Simulation summary

According to r2SCAN+D3(BJ), Bi3SbTe6 (R3m) (-1.5% equibiaxial strain in (0001), other strain components zero) has a calculated E_g^dir of 0.579 eV. According to PBE, SrHF (F-43m) has a calculated E_g^dir of 4.751 eV. At the PBE0 level, Mg3ZnSi4N8 (P1) shows a calculated E_g^dir of 6.422 eV. At the HSE06 level, Li6SnWS8 (P-42m) (at the lattice parameters of Li6GeWS8) (remark: doubtful: the step to a band edge, which was taken from another method's bands, may not hold here) shows a calculated E_g^dir of 0.808 eV. At the PBEsol level, wurtzite ZnS (P6_3mc) (-1.2% strain applied along the [11-20] axis) shows a calculated E_g^dir of 2.118 eV. In the lab, unstrained ZnS (2H, P63mc) shows a band gap of 3.91 eV (2 K, gap at Gamma). According to PBE0@PBE, β-GaAlO3 (C2/m) (+3% uniaxial strain along [010], other dimensions held) has a calculated E_g^dir of 5.363 eV. When GaAlO3 (alloy, R-3c) is measured, the band gap is 6.45 eV (film, XPS energy-loss onset). At the WC level, Cd2MgS3 (I-4m2) (at the lattice parameters of Cd2MgSe3) shows a calculated E_g^dir of 1.259 eV. At the mBJ level, CdZn5O6 (P3m1) shows a calculated E_g^dir of 1.663 eV. According to LDA, TlF (Fm-3m) has a calculated E_g^dir of 1.590 eV. At the PBE level, CsRbPtCl6 (F-43m) (under 4.5 GPa pressure) shows a calculated E_g^dir of 1.558 eV. At the HSE06@PBE level, Zr3Ge3N8 (R3) shows a calculated E_g^dir of 3.297 eV. At the HSE06@PBE level, Sn3SiGe5C9 (P31m) ((0001) biaxial strain, ε = -2%) shows a calculated E_g^dir of 2.706 eV.